DFT results

- trigonal ordered Si0.25Ge0.75O2 (space group P3, No. 143): r²SCAN+rVV10 harmonic mean of the directional hole effective masses 2.401 m_0
- 3R-WS2: GGA-PBEsol harmonic mean of the directional hole effective masses 0.678 m_0; vs expt.: WS2 (single layer, P63/mmc): hole mass = 0.39 m_e (monolayer, film, 300 K, parabolic fit of ARPES bands)